First-principles data

| crystal | symmetry | system | theory | theoretical band gap [eV] | observed |
|---|---|---|---|---|---|
| CsTlO | C2/m | - | HSE06 hybrid DFT | 2.20 | - |
| monoclinic NaSbS2 | C2/c, monoclinic | start: r²SCAN | GW (G0W0@r2SCAN) | 1.80 | band gap 1.73 eV (monoclinic, powder, 300 K, UV-Vis diffuse reflectance) |
| LiGaSnS4 | I-4 | - | HSEsol | 3.40 | - |
| Cs2KTl2F5 | P42/m, tetragonal | - | HSE06 hybrid DFT | 4.80 | - |
| barite-type EuSO4 | - | - | r2SCAN meta-GGA | 1.87 | - |
| Li2MgGeS4 | Pc, monoclinic | - | r2SCAN meta-GGA | 3.34 | - |
| NaCu5S3 | P6322, hexagonal | - | r2SCAN meta-GGA | 0.00 | optical gap 0.49 eV (hydrothermally synthesised, diffuse reflectance) |
| Zn5(ClO4)(NO3)9 | P1, triclinic | - | HSE06 hybrid DFT | 4.46 | - |
| Sr2CuZn2As3 | P63/mmc, hexagonal | - | HSE06 hybrid DFT | 0.62 | - |
| Rb2Ag4S3 | C2/m, monoclinic | - | HSE06 hybrid DFT | 0.94 | - |
| Ba2NI | P-3m1, trigonal | - | HSE06 hybrid DFT | 2.27 | - |
| BaCu2P4 | Fddd, orthorhombic | - | HSE06 hybrid DFT | 0.00 | - |